With r2SCAN, we obtain for KAlS2 (I-42d) (on the lattice of KAlSe2) (remark: without LO-TO splitting) a top optical phonon of 393 cm⁻¹.

Calculations on PtTi$_{5}$ (Cmmm) with HSE06 (remark: without LO-TO splitting) yield a top optical phonon of 296 cm⁻¹.

Calculations on beta-HgS (F-43m) (+3% biaxial strain in the (001) plane) with r2SCAN (remark: without LO-TO splitting) yield a top optical phonon of 161 cm⁻¹. When HgS (F-43m) is measured, the highest zone-centre phonon is 177 cm⁻¹ (film, optical spectra).

Calculations on Ni$_{2}$B (I4/mcm) (+2% biaxial strain in the (001) plane) with PBEsol (remark: without LO-TO splitting) yield a top optical phonon of 464 cm⁻¹.

Calculations on Ta$_{2}$Pb$_{3}$O$_{8}$ (R-3m) with MACE-MPA-0 (machine-learned potential) (remark: without LO-TO splitting) yield a top optical phonon of 839 cm⁻¹.

With SevenNet-0 (machine-learned potential), we obtain for CaSiSeO6 (P312) (remark: without LO-TO splitting) a top optical phonon of 775 cm⁻¹.

Calculations on ordered Cd$_{0.25}$Zn$_{0.75}$S$_{0.75}$Te$_{0.25}$ (P3m1) (+1.5% uniaxial strain along [1-100]) with r2SCAN (remark: without LO-TO splitting) yield a top optical phonon of 331 cm⁻¹.

With PBEsol, we obtain for SnSi5C6 (P3m1) (remark: without LO-TO splitting) a top optical phonon of 921 cm⁻¹.